tetragonal CdSe (P4_2/mnm, #136) by PBEsol -> cell volume per atom 29.6 Å^3/atom; vs lab value: CdSe (P63mc): volume 28.05 Å³/atom (diffraction)
orthorhombic In4AlP5 (Imm2, #44) by r2SCAN -> electron band mass 0.11 mₑ
AgHg2InSeS3 (Cm) by r2SCAN -> cell volume per atom 26.1 Å^3/atom
AlGaSe5 (I-4) by LDA+SOC -> cell volume per atom 23.0 Å^3/atom
MgHgZn2Se4 (I-42m) by r2SCAN (remark: without LO-TO splitting) -> top zone-centre optical mode 307 1/cm
tetragonal YZrZnCd (I4/mmm, #139) by r2SCAN -> DOS near E_F (about ±0.2 eV) 0.837 states/eV per atom
C15 NbCr2, -1.2% uniaxial strain along [110] by PET-OMat-S (machine-learned potential) (remark: without LO-TO splitting) -> top zone-centre optical mode 393 1/cm
AlB2-type MgB2 by r2SCAN -> cell volume per atom 9.5 Å^3/atom; vs lab value: volume 9.68 Å³/atom (diffraction)